Simulation summary

When Al is calculated with rSCAN, the theoretical band gap is 0.0 eV. Measurements on it find a band gap of 0 eV (a metal, no gap). When tetragonal ordered MgS0.8Se0.2 (I-4m2, #119) is calculated with PBE0, the theoretical band gap is 4.7 eV. When K2NiF4-type RuSr2O4 (-2.4% biaxial strain in the (001) plane) is calculated with GGA-PBEsol, the theoretical band gap is 0.0 eV. We ran GGA-PBEsol on trigonal TiSi2C3 (P3m1, #156) and found that its theoretical band gap is 1.2 eV. When alpha-GeS (-2% uniaxial strain along [001]) is calculated with GW (G0W0 from PBE) (remark: doubtful: the k-points may have missed a band edge, or a crossing of bands), the theoretical band gap is 1.3 eV. In experiments on unstrained GeS (orthorhombic, Pnma), the band gap is 1.74 eV (4.2 K). When orthorhombic intermetallic NbMoAl4 (F222, #22) (at 10 GPa) is calculated with GGA-PBE, the theoretical band gap is 0.0 eV. We ran HSE06@PBE on rhombohedral ordered In0.5Ga0.5AlO3 (R3, #146) (+4.5% uniaxial strain along [1-100], other dimensions held) and found that its theoretical band gap is 4.1 eV. We ran HSE06@PBE on trigonal ordered Ge0.25Si0.75O2 (P3m1, #156) and found that its theoretical band gap is 6.7 eV. We ran PBE0@PBE on monoclinic ordered W0.5Mo0.5SSe (Pm, #6) (+1.5% biaxial strain in the (001) plane) and found that its theoretical band gap is 1.8 eV. In the lab, W0.5Mo0.5SSe (alloy, P63/mmc) shows an optical gap of 1.74 eV (nanostructure, UV-Vis absorbance). We ran optB88-vdW on trigonal Re3WS4Te4 (P3m1, #156) and found that its theoretical band gap is 0.0 eV. We ran DFT-LDA on SnZn3O4 (P3m1) (remark: doubtful: so small a gap may close between the k-points) and found that its theoretical band gap is 0.1 eV. When PbHgSSe (P3m1) (at 2 GPa) is calculated with HSE06@PBE (remark: doubtful: the step to a band edge, which was taken from another method's bands, may not hold here), the theoretical band gap is 0.9 eV. We ran r2SCAN meta-GGA on tetragonal ordered Hf0.25Ti0.75Se2 (P-4m2, #115) (at 1 GPa) (remark: doubtful: the gap is so narrow that the bands may be crossed or inverted) and found that its theoretical band gap is 0.1 eV. We ran HSE06 hybrid DFT on orthorhombic HfZrPbBaO6 (Pmmm, #47) and found that its theoretical band gap is 4.8 eV. We ran PW91 on monoclinic Au4Co4YLaAs4 (Pm, #6) and found that its theoretical band gap is 0.0 eV. When Cu3AsSe4 (I-42m) (at 1.5 GPa) is calculated with WC, the theoretical band gap is 0.0 eV. Experiment gives Cu3AsSe4 (I-42m) at ambient pressure a band gap of 0.88 eV (298 K). We ran DFT-LDA on Pb3Zr2Te7 (I4/mmm) and found that its theoretical band gap is 0.0 eV. We ran GGA-PBEsol on monoclinic scandium aluminum nitride Sc2AlN3 (C2/m, #12) (-1.5% uniaxial strain along [100]) and found that its theoretical band gap is 0.3 eV. We ran PBE+D3 on orthorhombic HgCdPBr (Pmm2, #25) and found that its theoretical band gap is 1.0 eV. When α′-V2NaO5 (started as Pmn21) is calculated with r2SCAN0, the theoretical band gap is 2.0 eV. In experiments on it, the optical gap is 0.9 eV (single crystal, 300 K, ellipsometry). When 2H-WSSe is calculated with HSE06 hybrid DFT, the theoretical band gap is 1.3 eV. Experiment gives WSSe (P3m1) an optical gap of 1.84 eV (film, 1 layer, photoluminescence band centre). When perovskite-type Rh3GdB (-3.6% uniaxial strain along [001]) is calculated with r2SCAN meta-GGA, the theoretical band gap is 0.0 eV. As measured, unstrained Rh3GdB (Pm-3m) has a band gap of 0 eV (metallic, no gap). When tetragonal potassium lanthanum titanium oxide KLaTi2O6 (P4/mmm, #123) is calculated with HSE06 hybrid DFT, the theoretical band gap is 3.3 eV. When monoclinic ordered GeS0.5Te0.5 (Cm, #8) (-3% biaxial strain in the (100) plane, other dimensions held) is calculated with HSE06@PBE (remark: doubtful: the step to a band edge, which was taken from another method's bands, may not hold here), the theoretical band gap is 0.4 eV. When AgSbF4 (Cmmm) is calculated with HSE06@PBE, the theoretical band gap is 2.8 eV. We ran HSE06 hybrid DFT on monoclinic ordered CuIn0.5Al0.5O2 (P2/m, #10) and found that its theoretical band gap is 2.5 eV. We ran GGA-PBEsol on rhombohedral In2CO (R-3m, #166) and found that its theoretical band gap is 0.0 eV. We ran DFT-LDA on trigonal ordered WSe0.25Te1.75 (P3m1, #156) (+2% biaxial strain in the (0001) plane, other dimensions held) and found that its theoretical band gap is 0.3 eV. We ran HSE06@PBE on the gallium arsenide GaAs (-3% uniaxial strain along [111]) and found that its theoretical band gap is 0.6 eV. In the lab, unstrained GaAs (F-43m) shows a band gap of 1.43 eV (bulk). When tetragonal ScLuO2Br2 (P4mm, #99) (-3.6% biaxial strain in the (001) plane) is calculated with PBE0, the theoretical band gap is 5.9 eV. When trigonal ordered MgCl1.5Br0.5 (P3m1, #156) is calculated with r2SCAN+D3(BJ), the theoretical band gap is 5.5 eV. When fluorite CdF2 is calculated with HSE06@PBE, the theoretical band gap is 5.3 eV. When it is measured, the band gap is 7.8 eV (an indirect gap, at an unstated temperature).